Crystal	Symmetry	Case	Theory	Remark	Result	expt.
Ru2RhGe3	P2_12_12_1	-	r²SCAN	-	volume 14 Å³ per atom	-
GeO2	Cm	-	r²SCAN	-	static dielectric constant 12	GeO2 (phase not stated): static permittivity = 7.44 (in the basal plane, 298 K, infrared)
Sr4La2Fe2Ga2O13	Cmmm	-	r²SCAN+U	-	volume 13 Å³ per atom	-
Bi2Se2S	Pnma	-	vdW-DF-cx	-	net magnetic moment 0.0 μB per atom	-
Mg6Zr2C	P-3m1	-	r²SCAN	-	density 2.95 g/cm³; energy above competing phases -3 meV/atom; cohesive energy 3.50 eV/atom; states at Fermi level 0.41 per eV per atom	-
CsScTe2	R-3m	-	HSE	-	net magnetic moment 0.0 μB per atom	-
Ba3Lu3H2O6F	C2	-	r²SCAN	-	bulk modulus 99 GPa	-
ScHfZrFe5Co	P-3m1	-	r²SCAN	-	bulk modulus 138 GPa	-
Cu2TaO4 (111) surface	P-1	-	r²SCAN+U+rVV10	-	surface energy 0.8 J/m²	-
Li2Ti4N5	P-3m1	face: (0 1 6)	r²SCAN	-	share of the equilibrium shape on {016} 33 %	-
AgScHfSe4 (101) surface	Imma	-	the study of adsorption in HSE06+D4 (starting from r²SCAN's structures)	-	adsorption energy of CO by HSE06+D4 -0.74 eV	-
Hf3GeSe7	P-3	-	r²SCAN	-	formation energy -1.3 eV per atom	-
V2SiTe4	P-1	-	r²SCAN+rVV10	-	largest atomic moment 1.25 μB; magnetisation 0.00 T; lead of parallel spins over the best other order -83 meV per magnetic atom	-
GdZr3N4	Pm-3m	-	r²SCAN	-	density 7.92 g/cm³; energy above competing phases 79 meV/atom; cohesive energy 6.88 eV/atom; states at Fermi level 0.29 per eV per atom	-
AgCuZnSiTe4	I-4	-	HSE	-	volume 28 Å³ per atom	-
Dy6Ni16Al7	Fm-3m	-	r²SCAN	4f moments left out	largest atomic moment 0.05 μB; magnetisation 0.03 T; size of the spin polarisation at Fermi level 2 %; lead of parallel spins over the best other order 8.6 meV per magnetic atom	-
ZnO	P6_3/m	-	HSE	-	volume 14 Å³ per atom	ZnO (P63mc): volume = 11.90 Å³/atom (293 K, diffraction)
Sc3Nb2Bi3	P63/mcm	-	r²SCAN+rVV10	-	formation energy -0.4 eV per atom	-
ZrTiFeNiSb2	I2_12_12_1	-	HSE	-	calculated least direct gap 1.46 eV; calculated band gap with spin-orbit coupling 0.95 eV	-
LiLa3SnTe3 (021) surface	Cc	-	r²SCAN+rVV10	may be polar	surface energy 0.8 J/m²	-
Mn3O3(AsO4)	Cm	-	r²SCAN	-	volume 12 Å³ per atom	-
Cu2RuI5	Cm	-	revTPSS	-	volume 29 Å³ per atom	-
LaZrGe2	P2_1/m	-	r²SCAN+rVV10	-	density 6.97 g/cm³; energy above competing phases 72 meV/atom; cohesive energy 5.45 eV/atom; states at Fermi level 0.42 per eV per atom	-
MgCdTe2	I-42d	-	G0W0@r²SCAN (with r²SCAN's spin-orbit coupling added)	-	calculated least direct gap by G0W0 with spin-orbit coupling 2.69 eV; calculated excess of the least direct gap over the band gap by G0W0 with spin-orbit coupling 0.00 eV	-